Q: What does r2SCAN meta-GGA give for Ba2Mn2O5 (space group I4_1/amd, tetragonal)?
A: The largest atomic moment is 3.06 μB, the magnetisation is 0.00 T and the lead of parallel spins over the best other order is -153.8 meV per magnetic atom.

Task: estimate the r2SCAN+U result for Cu8MnTa10F60 (space group P-1, triclinic).
Answer: bulk modulus 5 GPa

Q: What does r2SCAN meta-GGA give for a (210) slab of MnFe5 (space group F-43m, cubic)?
A: The work function is 4.0 eV.

Q: What does BEEF-vdW against the same mixture relaxed again give for TbInSb2 (space group P21/m) (compare: mixture)?
A: The energy in BEEF-vdW above the mixture of its competing phases is 77 meV per atom.

Q: What does r2SCAN meta-GGA give for MgZn2Se3 (space group Cmc2_1, orthorhombic)?
A: The bulk modulus is 59 GPa.

Q: What does r2SCAN+rVV10 give for AgRuO(PO4) (space group Pnma, orthorhombic)?
A: The density is 5.59 g/cm³, the energy above competing phases is 84 meV/atom and the cohesive energy is 4.92 eV/atom.

Task: estimate the r2SCAN meta-GGA result for CaFe8As24 (space group Pm-3).
Answer: shear modulus 79 GPa and Young's modulus 191 GPa

Q: What does r2SCAN meta-GGA give for a (203) slab of Co2Rh (space group Pnma, orthorhombic)?
A: The work function is 4.9 eV.

Task: estimate the r2SCAN+rVV10 result for Cr9Te (space group P4/mmm, tetragonal).
Answer: formation energy 0.2 eV/atom

Q: What does r2SCAN meta-GGA give for Rh2CdZn (space group Fm-3m)?
A: The volume is 15 Å³/atom.

Q: What does r2SCAN+rVV10 give for FeScAlCrTe6 (space group Cm)?
A: The formation energy is -0.6 eV/atom.

Q: What does r2SCAN+U+rVV10 give for MnF6 (space group P-1, triclinic)?
A: The shear modulus is 9 GPa and the Young's modulus is 24 GPa.

Q: What does r2SCAN+D4 give for La2GeBr2 (space group P-3m1, trigonal)?
A: The net magnetic moment is 0.0 μB/atom.

Task: estimate the r2SCAN meta-GGA result for NdHfAl2 (space group P21/m).
Answer: density 7.18 g/cm³, energy above competing phases 69 meV/atom and states at Fermi level 0.54 per eV per atom

Q: What does r2SCAN meta-GGA give for the (100) surface of LaMgCu4 (space group F-43m)?
A: The surface energy is 1.2 J/m2.

Task: estimate the r2SCAN meta-GGA result for Tl5Si2 (space group P2/m) (no spin).
Answer: formation energy 0.1 eV/atom

Q: What does r2SCAN meta-GGA give for Sr4ZnO5 (space group C2/m, monoclinic)?
A: The formation energy is -2.7 eV/atom.

Q: What does r2SCAN meta-GGA give for W2FePd (space group Pmm2, orthorhombic)?
A: The net magnetic moment is 0.0 μB/atom.

Task: estimate the r2SCAN meta-GGA result for a (11-1) slab of praseodymium trihydride (space group C2/m, monoclinic).
Answer: surface energy 0.6 J/m2

Task: estimate the HSE06 hybrid DFT result for aluminum vanadate (space group F-43m, cubic).
Answer: computed band gap 5.1 eV

Q: What does r2SCAN meta-GGA give for a (11-26) slab of ZrCo3 (space group R-3m, rhombohedral)?
A: The work function is 4.2 eV.

Task: estimate the r2SCAN meta-GGA result for V3CoNi2Si3 (space group Amm2, orthorhombic).
Answer: density 6.29 g/cm³, energy above competing phases 16 meV/atom, cohesive energy 5.25 eV/atom and states at Fermi level 0.57 per eV per atom

Q: What does r2SCAN+rVV10 give for Rb2LiSc3S6 (space group R-3m)?
A: The volume is 22 Å³/atom.

Task: estimate the r2SCAN meta-GGA result for a (3-2-12) slab of Fe3Rh4 (space group R-3, rhombohedral).
Answer: work function 4.7 eV

Q: What does r2SCAN meta-GGA give for Cu2Hf2O5 (space group Immm, orthorhombic)?
A: The volume is 12 Å³/atom.

Q: What does HSE06 hybrid DFT give for Ba2Sr2MnFeTa2O12 (space group C2/m, monoclinic)?
A: The computed band gap is 3.0 eV.

Q: What does r2SCAN+U give for Sr3Cu4Tc2O9 (space group Cmme, orthorhombic)?
A: The volume is 15 Å³/atom.

Task: estimate the r2SCAN+rVV10 result for RuSiO5 (space group P2).
Answer: net magnetic moment 0.1 μB/atom

Experimentally, Mg2SiO4 (Pnma) has a volume of 10.37 Å³/atom (295 K, diffraction).
Task: estimate the r2SCAN meta-GGA result for magnesium orthosilicate (space group Imma, orthorhombic).
Answer: volume 10 Å³/atom

Task: estimate the r2SCAN meta-GGA result for Li2Ru2BAs2 (space group I4/mmm, tetragonal).
Answer: formation energy -0.4 eV/atom

Task: estimate the r2SCAN meta-GGA result for In6IrO12 (space group R-3).
Answer: gain of the lowest order found, collinear or not, over the try's own 0.0 meV per magnetic atom, gain of a non-collinear order with the crystal held 0.0 meV per magnetic atom, gain of a non-collinear order over the lowest collinear one 0.0 meV per magnetic atom, gain of a non-coplanar order over the lowest flat or collinear one 0.0 meV per magnetic atom, lead of the lowest order, collinear or not, over parallel spins 5 meV per magnetic atom and magnetisation with spins free to turn 0.00 T

Q: What does PBEsol+DMFT at 600 K with a fixed double counting give for NiTi7N8 (space group P2_1/m, monoclinic) (double counting: fixed, bands: pbesol, kelvin: 600)?
A: The magnetic ions' share of the states at the poorer edge of the gap by DMFT, taken as 0 if there is no gap or a wide band sets it is 0.00 %.